DFT results

DFT-PBEsol predicts that hexagonal GdZnSi in P-6m2, #187 has a calculated band-gap energy of 0.00 eV.
HSE06@PBE gives Hf2S3O in P21 a calculated band-gap energy of 2.29 eV.
DFT-HSE06 predicts that cubic AlN in F-43m, #216 has a calculated band-gap energy of 4.58 eV. Experimentally, it has a band gap of 5.34 eV (zinc blende, indirect).
HSE06@PBE predicts that a two-dimensional crystal of monoclinic SbAsO4 in P2_1/m, #11 (2 layers) has a calculated band-gap energy of 4.80 eV.
HSE06@PBE predicts that monoclinic InNbP2Br2 in Pm, #6 has a calculated band-gap energy of 0.50 eV.
DFT-PBE gives a two-dimensional crystal of GeCrTe3 a calculated band-gap energy of 0.37 eV.
mBJ predicts that rhombohedral CdMg2O3 in R3, #146 has a calculated band-gap energy of 3.38 eV.
DFT-PBEsol predicts that tetragonal Ca2NbTiO6 in P4/mmm, #123 has a calculated band-gap energy of 0.00 eV.
WC predicts that a (100) surface slab of HfO2 (about 12 Å thick) has a calculated band-gap energy of 3.85 eV.
DFT-PBE gives a two-dimensional crystal of tetragonal LiOH in P4/nmm, #129 (3 layers) a calculated band-gap energy of 4.18 eV.
HSE06@PBE predicts that CuPt-ordered InAlP2 in R3m has a calculated band-gap energy of 2.09 eV. When Al0.5In0.5P (alloy, F-43m) is measured, the smallest direct gap is 2.69 eV (film, 5 K).
LDA+U gives Sr2TiSnO6 in P4/mmm a calculated band-gap energy of 2.80 eV.